Calculated properties

Q: What does SCAN give for AlGaN2 (P3m1)?
A: The m_e* is 0.24 mₑ.

In experiments on Nb (Im-3m), the volume is 18.07 Å³/atom (diffraction).
Task: estimate the PBE result for Nb (Im-3m).
Answer: mean atomic volume 18.1 A^3/atom

In the lab, LiCl (Fm-3m) at ambient pressure shows an optical gap of 8.6 eV (lowest absorption peak).
Q: What does GW (G₀W₀@PBE) give for B1 lithium chloride (under 1.5 GPa)?
A: The theoretical bandgap energy is 9.37 eV.

Q: What does SevenNet-l3i5 (machine-learned potential) give for ordered CuGa0.5Al0.5O2 (C2/m, #12)?
A: The lowest zone-centre optic mode frequency (negative when imaginary) is 90.13 cm-1.

Task: estimate the PBEsol result for HfGeSi2O8 (Pmmm, #47).
Answer: hole effective mass (harmonic mean over directions) 1.796 mₑ, isotropic shear modulus μ (Hill approximation) 137.3 GPa, VRH Young's modulus 347.9 GPa, Poisson's ratio ν_H in the Hill approximation 0.267 and polycrystalline longitudinal elastic wave velocity v_l 8.258 km/s

Q: What does LDA give for NaO (P-62m) (-2.4% biaxial strain in the (11-20) plane)?
A: The E_strain is 5.969 meV/atom and the ⟨σ_∥⟩ (tension positive) is -3.629 GPa.

Q: What does PBEsol give for ordered AlSb0.25As0.75 (P-43m, #215) (remark: without LO-TO splitting)?
A: The highest Γ-point phonon frequency is 382 cm-1.

Q: What does PBE give for FeIr (R-3m, #166) (under biaxial strain of +3% in the (0001) plane) (remark: doubtful: the average over energy may be far from the value at the Fermi level itself, and can even change the other way)?
A: The mean density of states in a window of roughly ±0.4 eV centred on E_F is 0.970 states/eV per atom.

In the lab, NiSi (Pnma) shows a formation enthalpy of -20.5 kcal/mol (298 K).
Task: estimate the PBEsol result for nickel monosilicide (P6_3/mmc, #194) (relaxed from the NiAs structure type).
Answer: heat of formation -0.49 eV/atom

Task: estimate the PBE result for Cu2FCl (P4/mmm) (at 4 GPa) (remark: doubtful).
Answer: mean density of states in a window of roughly ±0.2 eV centred on E_F 0.050 states/eV per atom

Task: estimate the PBEsol+D3(BJ) result for ordered In0.25Ga0.75Se0.75S0.25 (P3m1, #156) (under 1.5 GPa).
Answer: mean atomic volume 22.6 A^3/atom

Task: estimate the PBEsol result for ordered Si1.5Ge0.5C (Cm, #8).
Answer: mean atomic volume 13.0 A^3/atom

Task: estimate the PBE result for tetrasodium orthosilicate (P-1, #2) (uniaxial strain ε = -3% along [010]).
Answer: distance from sodium to the furthest atom in its first coordination sphere 2.518 Å and mean transverse normal strain 0.767 %

Task: estimate the PBE result for Pd3Ni5Si8 (Pm, #6) (under biaxial strain of -1.5% in the (010) plane).
Answer: mean density of states in a window of roughly ±0.4 eV centred on E_F 0.291 states/eV per atom, E_strain 3.252 meV/atom and ⟨σ_∥⟩ (tension positive) -2.645 GPa

Q: What does HSE06@PBE give for HfF2Br2 (Cmmm, #65)?
A: The theoretical bandgap energy is 3.95 eV.

Q: What does GW (G₀W₀@PBE) give for AlB2N3 (Cm) (at 6 GPa)?
A: The theoretical bandgap energy is 4.45 eV.